Lu$_{2}$O$_{2}$Se (space group No. 164) was studied in PET-MAD-S 1.6 (machine-learned potential), where its κ$_{l}$,avg (300 K) equals 14.08 W m-1 K-1, its 300 K lattice thermal conductivity (LTC) transverse to the c axis equals 16.21 W m-1 K-1, its c-axis phonon thermal conductivity κ$_{ph}$ at room temperature equals 9.821 W m-1 K-1 and its average lattice thermal conductivity of the isotopically pure crystal at room temperature equals 14.57 W m-1 K-1.

Within HSE06, Mg2Y2ZnAu3 (space group I4mm) is found to have a theoretical electronic band gap of 0.00 eV.

Within rigid-ion Morse (force field), BaCu2O2 (space group I41/amd) (+1.5% shear strain between [100] and [001]) (remark: doubtful: it relaxed to a cell whose proportions differ from the given one's by over 8%) is found to have a strain energy per atom of 0.170 meV per atom and a tangential stress of 0.224 GPa.

Within WC, ScGa$_{3}$Al$_{2}$ (space group No. 164) (in the unit cell of YGa$_{3}$Al$_{2}$) is found to have a near-Fermi-level density of states (DOS, window half-width ≈ 0.2 eV) of 0.241 states/eV per atom.

ordered NaGaS$_{0.5}$Se$_{1.5}$ (space group No. 5) was studied in SevenNet-0 (machine-learned potential) (remark: without LO-TO splitting), where its ω$_{max}$(Γ) equals 311 cm^-1.

FrPdH (space group No. 63) was studied in HSE06, where its volume equals 28.4 A^3/atom.

Within HSE06, Co4ZrTaSi4 (space group Cmmm) (+1.6% biaxial strain in the (001) plane) is found to have a theoretical electronic band gap of 0.00 eV.

Within HSE06, ordered Hg$_{0.5}$Zn$_{0.5}$S (space group No. 160) is found to have a formation energy per atom of -0.58 eV/atom.

Ba2SrIn (space group P4mm) was studied in PBEsol, where its wavenumber of the lowest-lying optical phonon at the Brillouin zone centre (negative if imaginary) equals 39.18 cm^-1, its phonon-limited basal-plane resistivity at room temperature equals 66.41 μΩ-cm, its phonon contribution to the c-axis resistivity at room temperature equals 177.9 μΩ-cm, its electron-phonon interaction constant lambda equals 0.582 and its 300 K electron mean free path equals 3.284 nm.

Within PBEsol, ordered FrRb$_{2}$I$_{0.5}$Br$_{2.5}$ (space group No. 12) is found to have a B$_{0}$ of 13 GPa.

MgCd$_{3}$Zn$_{2}$Se$_{6}$ (space group No. 1) was studied in r2SCAN, where its low-frequency dielectric constant equals 9.3.

Within LDA, ordered Cs$_{0.5}$Rb$_{0.5}$NaS (space group No. 99) is found to have a volume of 27.0 A^3/atom.

BaSrCaAs$_{2}$ (space group No. 36) was studied in PBEsol, where its volume equals 32.6 A^3/atom.

WMn$_{2}$ (space group No. 227) was studied in SevenNet-l3i5 (machine-learned potential), where its wavenumber of the lowest-lying optical phonon at the Brillouin zone centre (negative if imaginary) equals 78.96 cm^-1.

Mg$_{3}$Y$_{6}$Al$_{2}$In (space group No. 71) ([010]–[001] shear strain: +3%) was studied in r2SCAN, where its average nearest-neighbour interatomic distance equals 3.148 Å, its shortest Mg–X distance (X in the first shell) equals 3.142 Å and its longest Mg bond length in the first coordination shell equals 3.278 Å.

GdCuMnGe$_{2}$ (space group No. 119) (biaxially strained by -3.6% in the (100) plane) was studied in PBEsol, where its unit-cell parameter c equals 10.10 Å, its mass density equals 8.679 g cm⁻³, its average nearest-neighbour interatomic distance equals 2.510 Å, its shortest Cu–X distance (X in the first shell) equals 2.366 Å, its longest Cu bond length in the first coordination shell equals 2.411 Å and its strain along the (100) plane normal equals 3.021 %.

Within WC, Ni$_{5}$Al$_{3}$ (space group No. 65) ((010)-plane biaxial strain: +3%, cell clamped out of plane) is found to have a near-Fermi-level density of states (DOS, window half-width ≈ 0.2 eV) of 0.505 states/eV per atom.

YScAg4 (space group C2/m) (+1.5% biaxial strain in the (010) plane, other dimensions held) was studied in PBEsol, where its near-Fermi-level density of states (DOS, window half-width ≈ 0.2 eV) equals 0.419 states/eV per atom, its strain energy per atom equals 5.571 meV per atom and its mean in-plane stress σ$_{∥}$ (positive = tensile) equals 2.973 GPa.

Within HSE06+D3(BJ), LuAt$_{3}$ (space group No. 63) is found to have a theoretical lowest direct band-gap energy E$_{dir}$ of 2.763 eV.

Within WC, HgSn$_{3}$Te$_{3}$Se (space group No. 38) is found to have a near-Fermi-level density of states (DOS, window half-width ≈ 0.2 eV) of 0.071 states/eV per atom.

GaAlO2 (space group R-3m) (-1.2% uniaxial strain along [1-100]) was studied in PET-MAD-S 1.6 (machine-learned potential), where its strain energy per atom equals 1.527 meV per atom and its uniaxial stress (+ tensile, − compressive) equals -4.108 GPa.

Within PBEsol, K$_{2}$PdS$_{2}$ (space group No. 71) is found to have a volume of 23.4 A^3/atom.

Within BEEF-vdW, Ti$_{4}$C$_{3}$ (space group No. 160) is found to have a near-Fermi-level density of states (DOS, window half-width ≈ 0.2 eV) of 0.539 states/eV per atom.

Si2N2O (space group Cc) was studied in r2SCAN, where its formation energy per atom equals -1.76 eV/atom. As measured, Si2N2O (Cmc21) has a formation enthalpy of -888 kJ/mol (powder, 298.15 K, Knudsen-cell mass spectrometry).

Within r2SCAN, ordered Mg$_{0.125}$Zn$_{0.875}$S$_{0.75}$Se$_{0.25}$ (space group No. 156) (remark: without LO-TO splitting) is found to have an ω$_{max}$(Γ) of 401 cm^-1.

HgS (space group No. 136) was studied in AM05, where its volume equals 27.3 A^3/atom. In experiments on HgS (F-43m), the volume is 25.05 Å³/atom (diffraction).

TiCu$_{2}$ (space group No. 227) was studied in PBEsol, where its theoretical electronic band gap equals 0.00 eV.

RbAgNa$_{2}$SeS (space group No. 44) was studied in MACE-MPA-0 (machine-learned potential), where its formation energy per atom equals -0.68 eV/atom.

Within HSE06, Pb3Zn2S5 (space group R-3m) is found to have an average electron effective mass of 0.27 m0.

Ca2In4S5O3 (space group Cm) was studied in r2SCAN, where its low-frequency dielectric constant equals 14.0.

W2N (space group Pmmn) was studied in PBEsol, where its near-Fermi-level density of states (DOS, window half-width ≈ 0.4 eV) equals 0.356 states/eV per atom and its largest normal-mode wavenumber at the simulation cell's Brillouin-zone center equals 585.6 cm^-1.

Within HSE06, Mg$_{2}$SiSe$_{4}$ (space group No. 121) is found to have a volume of 27.2 A^3/atom.